Formula	Symmetry	Functional	C33 [GPa]	C44 [GPa]	C66 [GPa]	observed
γ-titanium aluminide	P4/mmm	revTPSS	180	124	43.7	-
Ag	Fm-3m	DFT-r2SCAN	124	44.7	44.7	C44 45.4 GPa (cubic, 298 K)
γ-CuBr	F-43m	AM05	60.4	21.2	21.2	C44 14.7 GPa
chalcopyrite silver gallium sulfide	I-42d	SCAN	80.1	24.1	34.3	C33 75.8 GPa (tetragonal, single crystal, 298 K), C44 24.1 GPa (tetragonal, single crystal, 298 K), C66 31.4 GPa (average of published measurements)
2H-molybdenum diselenide	-	r2SCANh	20.2	7.8	68.1	C33 54.9 GPa (femtosecond pump-probe), C44 17.75 GPa (Raman spectroscopy), C66 71 GPa (single crystal, micro-Brillouin light scattering)
vanadium aluminum carbide MAX phase	-	rev-vdW-DF2	328	152	134	-
galaxite (manganese aluminate)	-	SCAN	281	105	105	C44 124.9 GPa (single crystal, Brillouin scattering)
beryllium (Be)	P63/mmc	AM05	395	166	143	C33 336.4 GPa (single crystal, 298 K, adiabatic), C44 154.9 GPa (hcp, single crystal, 298 K, adiabatic), C66 136 GPa (single crystal)